- rhombohedral B6P (R-3m, no. 166): RPBE//rev-vdW-DF2 (remark: on a k-mesh that can miss the band edges) calculated band gap Eg 2.58 eV [experiment: band gap 3.35 eV]
- ZnF2 surface with (110) orientation, ligand transfer F* + SiCl4 → Cl* + SiFCl3, which hands Cl to a top Zn atom (originally bonded to 5 F), 1.65 nm² cell: ωB97M-V//r²SCAN+rVV10 (remark: not checked against measurements) adsorption energy before reaction (negative if bound) -0.76 eV, E_rxn, isolated reactants to isolated products -0.81 eV, reaction energy from the separated reactants to the adsorbed products, before desorption -1.01 eV, E_des(product) 0.20 eV
- sinoite (Si2ON2), Ta substituting for Si: r2SCAN (remark: this charge state isn't settled) dNN(Ta–O) at q = -4 1.90 Å, magnitude of the Ta displacement from its lattice site for defect charge -4 0.84 Å
- Se at the Sn site of monolayer SnSe in its puckered, phosphorene-type phase (free-standing): r²SCAN+rVV10 (remark: depends on the cell's size; the same atoms are lower as another defect; one charge is never the lowest in HSE06 (negative U); such values missed their lab check) (0/−) thermodynamic transition level above the valence band edge 0.27 eV, (0/−) thermodynamic transition level below the conduction band edge 1.11 eV, absolute (0/-1) transition level (vacuum level = 0) -4.38 eV
- clean (110)-oriented NiAl surface, surface Ni atom (bonded to 6 Al and 3 Ni, and to C of the adsorbate; 0.2 Å below the adsorbate-free surface's top heavy atom) beside intact adsorbed CO2, coverage 1.08 per nm²: r²SCAN+rVV10 (remark: at best metastable, as a reacted form is lower) min. Ni-Al bond distance 2.38 Å, max. Ni-Al bond distance 2.62 Å, min. Ni-Ni bond distance 2.76 Å, largest bonded Ni–Ni distance 2.80 Å, interatomic distance of the Ni-C bond (substrate to adsorbate) 1.89 Å
- shorted FeCAP made of (001)-oriented Pca21 Hf0.5Zr0.5O2 and (111)-oriented, titanium-terminated TiN electrodes, 8 cation planes thick, ordered alloy, rock-salt TiN strained to fit the film, abrupt single-domain model, polarization counted from cubic fluorite, with 1/6 O added for each outermost cation at its top interface, polarized away from the top interface: r²SCAN+rVV10 (remark: not checked against measurements; the film became distorted at an interface; the reference film became distorted at an interface; includes any change in the interface's reconstruction) formation energy of the O-rich interface from the stoichiometric one, referenced to O2 at 0 K without correction -5.57 eV per O added
- gas-phase reaction Rh(EtCp)(chd) → Rh(cyclo[CH2CHCHCHCHCH]) + EtCpH, EtCpH: 1-ethylcyclopentadiene, chd: 1,3-cyclohexadiene: r²SCAN+rVV10//PBE0-D3(BJ) (remark: not checked against measurements; a ground state's spin is unsure) heat of reaction, ΔH, at 298 K 366.4 kJ mol⁻¹
- one Ni atom on free-standing monolayer h-BN with a six-atom hole (one ring): HSE06+rVV10 on r²SCAN+rVV10 geometries (remark: the same calculation in r2SCAN+rVV10 missed its lab check) −ΔE_ads at the most stable site, relative to the free atom 4.56 eV, relative energy of the deepest site (zero: adatom on pristine sheet) -4.33 eV
- monoclinic indium gallium zinc oxide InGaZnO4 (P2/m, no. 10), P substituting for O, with its cations ordered, on the O site with 3 In + 1 Zn neighbours at a mean 2.12 Å, net spin 1 μB at charge +6 and 0 μB at charge +5: HSE06 (remark: it has rearranged away from the named sites; one charge is never the lowest (negative U); an unsure charge correction; such values missed their lab check) lattice relaxation energy in charge state +6, starting from the relaxed structure of charge state +5 0.98 eV, Huang–Rhys factor S for relaxation in charge state +6 from the geometry of charge state +5 41, effective phonon energy ħΩ in charge state +6, along the +6/+5 configuration coordinate 19 meV, lattice relaxation energy in charge state +5, starting from the relaxed structure of charge state +6 1.00 eV, Huang–Rhys factor S for relaxation in charge state +5 from the geometry of charge state +6 42, effective phonon energy ħΩ in charge state +5, along the +6/+5 configuration coordinate 19 meV
- amorphous indium gallium zinc oxide with an atomic ratio of In:Ga:Zn = 2:1:1, O atom (bonded to 2 In and 1 Zn; 3.39 Å from the defect) (the lower in coupling of 2 such) at an O vacancy (charge +2; the missing O was bonded to 4 In; nearest metals In at 2.1 Å, In at 2.2 Å, In at 2.6 Å, In at 2.9 Å and In at 3.5 Å): r2SCAN (remark: such values missed their lab check; a learned potential made the glass) NQCC C_Q for ¹⁷O 3.24 MHz, EFG asymmetry parameter η 0.65
- reaction Ru(PhEt)(chd)* → Ru(PhEt)* + chd* on Ru(0001) precovered with 1.3 PhEt per nm², 1.59 nm² cell, PhEt: ethylbenzene, chd: 1,3-cyclohexadiene: harmonic transition-state theory on rev-vdW-DF2 (remark: this method missed its lab check on clean surfaces' barriers; the path may rise further; any barrier to entering the layer is left out; only an estimate, as no saddle converged; may be too fast, as any rise to the separated fragments isn't counted) base-10 logarithm of the reaction probability per incident gas molecule at 300 °C, if not blocked by the layer -1.7
- interstitial oxygen in amorphous indium gallium oxide (In:Ga = 1:5), charge -2, as an oxide ion, with O bonded to Ga at 1.79 Å, In at 2.02 Å: r2SCAN (remark: a learned potential made the glass) highest harmonic LVM wavenumber of the defect in a rigid host 654 cm^-1, net Bader charge of that oxygen atom -1.24 e